DFT results

| Crystal | Space group | Case | Theory | Remark | Result | experiment |
|---|---|---|---|---|---|---|
| YAgOTe | P3m1 | - | MACE-MPA-0 (machine-learned potential) | doubtful: it relaxed to a cell whose proportions differ from the given one's by over 8% | bulk modulus 56 GPa | - |
| Sc2CO | R-3m | - | LDA (VWN) | - | density of states within about 0.2 eV of the Fermi level 0.084 states/eV per atom | - |
| IrPtSi2 | P21/m | +1.5% biaxial strain parallel to (100) | GGA-PBEsol | - | lattice constant a 5.375 Å; lattice constant b 3.604 Å; lattice constant c 6.125 Å; density 12.41 g/cm³; mean distance to the nearest neighbour 2.420 Å; shortest distance from Ir to its first shell of neighbours 2.402 Å | - |
| MnCo2Ge | Fm-3m | - | DFT-LDA | - | bulk modulus 246 GPa | - |
| Y2CdZrO6 | P21/c | uniaxial strain ∥ [100]: -3% | HSE06@PBE | - | calculated smallest direct gap 3.667 eV | - |
| AgF (silver fluoride) | Fm-3m | at the lattice parameters of NaF | r2SCAN+D4 | - | mean Fermi velocity 2.287 10⁵ m/s | - |
| WMo2 | P-3m1 | at the lattice parameters of NbMo2 | GGA-PBE | - | mean distance to the nearest neighbour 2.767 Å; mean distance from the W site to its 8 nearest neighbours 2.775 Å | - |
| Mn2FeTe3 | R-3c | - | GGA-PBEsol | doubtful | volume 19.0 Å³/atom | - |
| Ga2AlAs3 | Cm | - | GGA-PBEsol | - | density 4.755 g/cm³; mean distance to the nearest neighbour 2.453 Å; lattice constant a 6.942 Å; lattice constant b 12.03 Å; lattice constant c 6.942 Å; β of the conventional cell 109.5 ° | - |
| wurtzite AlN | P63mc | -1% biaxial strain in the (0001) plane | MACE-MPA-0 (machine-learned potential) | - | energy relative to the unstrained cell 2.967 meV/atom; mean in-plane stress, positive in tension -4.543 GPa | - |
| ZrNbO4 | P-4m2 | - | GGA-PBEsol | - | density of states within about 0.2 eV of the Fermi level 0.638 states/eV per atom | - |
| SnGeTe2 | P21/m | - | rev-vdW-DF2 | - | mean distance from the Te site to its 3 nearest neighbours 3.002 Å | - |
| rhombohedral germanium selenide | - | - | rSCAN | doubtful: it relaxed to a cell whose proportions differ from the given one's by over 8% | calculated band gap 0.49 eV | GeSe (Pnma): band gap 1.0 eV (single crystal, optical absorption) |
| NaAg3I4 | P-43m | +0.75% biaxial strain parallel to (001) | HSE06@PBE | - | calculated band gap 2.87 eV | - |
| Li7BiO6 | R3 | - | GGA-PBEsol | - | lattice constant a 5.625 Å; lattice constant c 15.05 Å; density 4.271 g/cm³; mean distance to the nearest neighbour 1.929 Å | - |
| TiTa2NbAl12 | Pmmm | +2.25% shear, axes [010] and [001] | GGA-PBE | - | density of states within about 0.4 eV of the Fermi level 0.248 states/eV per atom; energy relative to the unstrained cell 2.595 meV/atom; shear stress 2.312 GPa | - |
| L10 PtFe | P4/mmm | - | SevenNet-l3i5 (machine-learned potential) | not the ground state | volume 14.1 Å³/atom | volume 13.70 Å³/atom (diffraction) |
| RbKCa2F6 | Fm-3m | +1% uniaxial strain along [001] | GGA-PBE | - | electron effective mass 0.54 m_e | - |
| CuO (cupric oxide) | P42/mmc | - | GGA-PBEsol | - | lattice constant a 2.897 Å; lattice constant c 5.103 Å; density 6.167 g/cm³; mean distance to the nearest neighbour 1.930 Å | CuO (tenorite, C2/c): density 6.509 g/cm³ (299 K, X-ray density) |
| GaVC2 | P3m1 | +1.5% uniaxial strain along [0001] | GGA-PBE | - | calculated band gap 0.00 eV | - |
| As2S3 (arsenic trisulfide) | R-3m | - | PET-MAD-S 1.6+D3(BJ) (machine-learned potential) | without LO-TO splitting | highest zone-center phonon 340 cm-1 | - |
| Na6SbBi | P-6m2 | - | HSEsol | - | calculated band gap 0.55 eV | - |
| HfPtSe4 | C2/m | -1.5% biaxial strain in the (100) plane | rev-vdW-DF2 | - | density of states within about 0.2 eV of the Fermi level 0.153 states/eV per atom; energy relative to the unstrained cell 3.819 meV/atom; mean in-plane stress, positive in tension -1.675 GPa | - |
| hexagonal Gd2O3 | P-3m1 | +2% biaxial strain in the (0001) plane | GGA-PBEsol | - | volume 14.1 Å³/atom | unstrained Gd2O3 (Ia-3): volume 15.70 Å³/atom (diffraction) |
| Ca3AsBi | Pm-3m | - | r2SCANh | - | calculated band gap 0.83 eV | - |
| In3AlGa2P6 | P31m | - | optB86b-vdW | - | calculated smallest direct gap 0.997 eV | - |
| CuAu-ordered GaInP2 | - | +1.6% biaxial strain parallel to (001) | GGA-PBEsol | - | volume 23.0 Å³/atom | - |
| NiCu3Al4 | Pmmm | uniaxial strain ∥ [100]: +2.4% | PET-OMat-S (machine-learned potential) | - | volume 12.9 Å³/atom | - |
| NaCoTi2O6 | P4mm | - | PBE+U | - | lattice constant a 5.458 Å; lattice constant c 4.552 Å | - |
| MgGeNP | P3m1 | uniaxial strain ∥ [11-20]: +1% | HSE06@PBE | - | calculated smallest direct gap 2.742 eV | - |
| HfZrO4 (HZO) | P-4m2 | - | WC | - | calculated smallest direct gap 4.242 eV | - |
| Mg2Zn5O7 | Cm | +1.2% biaxial strain in the (001) plane | GGA-PBEsol | - | lattice constant a 14.13 Å; lattice constant b 3.277 Å; lattice constant c 7.840 Å; density 4.818 g/cm³; mean distance to the nearest neighbour 1.978 Å; shortest distance from O to its first shell of neighbours 1.972 Å | - |